Crystal	Space group	System	Method	Remark	Result	experiment
hexagonal BaSiZn	P63/mmc, #194	-	DFT-PBEsol	-	formation energy -0.4 eV per atom	-
ZrW2Cr3N6	P312	-	DFT-r2SCAN	-	magnetic moment 0.5 μB per atom	-
tetragonal AlInLi2Se4	I-42m, #121	substitutional Ti impurity at the In site, 1 in every 4 substituted	DFT-HSE06	doubtful: it includes the strain energy of another functional's geometry	substitution energy -1.0 eV	-
cubic In2Mg6N	Fm-3m, #225	(111) surface, film thickness 15.3 Å	DFT (LDA)	-	work function 4.2 eV	-
tetragonal AgAsLi2S4	I-42m, #121	(100) surface, film thickness 13.9 Å	MACE-MPA-0+D3(BJ) (machine-learned potential)	-	surface energy 0.7 J/m²	-
trigonal Ga3Ge2RuSc3	P31m, #157	substitutional Lu impurity at the Sc site, 1 in every 9 substituted	DFT-PBEsol	-	substitution energy 0.1 eV	-
triclinic PtS4Te	P-1, #2	-	DFT-HSE06	-	computed band gap 0.8 eV	-
tetragonal ClEuH	P4/nmm, #129	-	DFT-HSE06	-	volume 19 Å³ per atom	-
monoclinic Ni7Pd2Rh	C2, #5	-	DFT-r2SCAN	-	mean distance from Rh to its 12 nearest neighbours 2.545 Å; mean distance from Ni to its 12 nearest neighbours 2.556 Å	-
monoclinic SSe3SnV	Pm, #6	2D form, 2-layer slab	DFT-r2SCAN	doubtful	spin polarisation near the Fermi level 56.12 %	-
monoclinic BiC4Y8	C2/m, #12	(110) surface, film thickness 10.4 Å	DFT-PBEsol	-	density of states within about 0.2 eV of the Fermi level 0.808 states/eV per atom	-
monoclinic LaNi2O5Y	Pm, #6	-	PET-MAD-S 1.6 (machine-learned potential)	-	volume 12 Å³ per atom	-
trigonal CN3Zr4	P-3m1, #164	(11-20) surface, film thickness 6.4 Å	DFT-PBEsol	-	surface energy 2.9 J/m²	-
orthorhombic B2BeC2	Pmmn, #59	substitutional Al impurity at the B site (site 3 of 3), 1 in every 16 substituted	DFT-r2SCAN	-	lattice constant a 5.509 Å; lattice constant b 6.129 Å; lattice constant c 4.747 Å; mean distance from the doped site to its 3 nearest neighbours 1.804 Å; change in volume per atom 3.062 %	-
trigonal MgPbS3Sn	P3m1, #156	substitutional Al impurity at the Sn site (site 1 of 2), 1 in every 8 substituted	r²SCAN+rVV10+SOC	-	computed widest gap near the Fermi level 0.266 eV; computed gap between filled and empty levels 0.000 eV	-
tetragonal CoNi2PtSi2	P4mm, #99	-	DFT-PBEsol	-	volume 12 Å³ per atom	-
PuBi	Fm-3m	(110) surface, 6.7 Å film	DFT-PBEsol	not the ground state	mean distance to the nearest neighbour 3.117 Å; distance between the film's outermost nuclei 4.571 Å; shortest distance between two atoms 3.080 Å	-
orthorhombic Ga3Lu5O	Fmmm, #69	neutral Ga monovacancy (14-fold site), 36-site supercell	DFT-r2SCAN	-	mean outward shift of the defect site's first shell of neighbours 0.037 Å; largest shift of a host atom 0.133 Å	-
Ag2CuPS4	I-4	(100) surface, 5.5 Å film	HSE03	-	computed smallest direct gap 2.789 eV	-
hexagonal La2O3	-	substitutional vanadium impurity at the La site, 1 in every 18 substituted	DSH	doubtful	computed widest gap near the Fermi level 5.221 eV	undoped La2O3 (P-3m1): band gap 5.4 eV (single crystal, optical absorption edge)
Hf2CoSn	P21/m	(100) surface, 16.3 Å film	r²SCAN+rVV10	doubtful: it includes the strain energy of another functional's geometry	surface energy 1.6 J/m²	-
monoclinic BiO6ScSr2	P21/c, #14	(010) surface, film thickness 11.6 Å	SCAN+rVV10	-	computed band gap 1.7 eV	-
orthorhombic As2SeZn4	Cmcm, #63	substitutional Ge impurity at the As site (6-fold site), 1 in every 8 substituted	MACE-MPA-0 (machine-learned potential)	-	substitution energy 0.9 eV	-
InGa3AsSb3	R3m	-	DFT-PBEsol	-	elastic constant C33 104.0 GPa; elastic constant C44 25.02 GPa; Poisson's ratio (Hill average) 0.275; Vickers hardness (empirical estimate) 4.088 GPa; longitudinal speed of sound in a polycrystal 3.964 km/s; transverse speed of sound in a polycrystal 2.207 km/s	-